PBEsol on HSE06 bands + spin-orbit coupling run on zinc-blende GaP (space group F-43m), -0.5% biaxial strain in the (001) plane finished: direction-averaged μe at 300 K = 335.6 cm² V⁻¹ s⁻¹, 300 K electron mobility averaged within the strain plane = 273.8 cm² V⁻¹ s⁻¹, cross-plane electron mobility (normal to the strained plane, 300 K) = 459.2 cm² V⁻¹ s⁻¹, direction-averaged hole drift mobility at 300 K = 272.8 cm² V⁻¹ s⁻¹, average hole drift mobility in the plane of strain at 300 K = 282.8 cm² V⁻¹ s⁻¹, μh (300 K, perpendicular to the strained plane) = 252.7 cm² V⁻¹ s⁻¹ [experiment: unstrained GaP (F-43m): electron mobility = 150 cm²/(V s) (298 K), hole mobility = 150 cm²/(V s) (300 K, handbook's upper value for pure samples)]
PBEsol on HSE06 bands + spin-orbit coupling run on indium(III) nitride, pressurized to 20 GPa finished: direction-averaged μe at 300 K = 1748 cm² V⁻¹ s⁻¹, in-plane (basal) electron mobility at 300 K = 1990 cm² V⁻¹ s⁻¹, electron mobility along the c axis at 300 K = 1264 cm² V⁻¹ s⁻¹, direction-averaged hole drift mobility at 300 K = 46.40 cm² V⁻¹ s⁻¹, μh (⊥ c, 300 K) = 55.37 cm² V⁻¹ s⁻¹, hole drift mobility μp (∥ c, T = 300 K) = 28.46 cm² V⁻¹ s⁻¹ [experiment: InN (P63mc) at ambient pressure: electron mobility = 3100 cm²/(V s) (300 K, Hall mobility, relatively pure samples); InN (wurtzite, P63mc): electron mobility = 3200 cm²/(V s) (298 K, low doping); InN (wurtzite, P63mc) at ambient pressure: hole mobility = 30 cm²/(V s) (300 K)]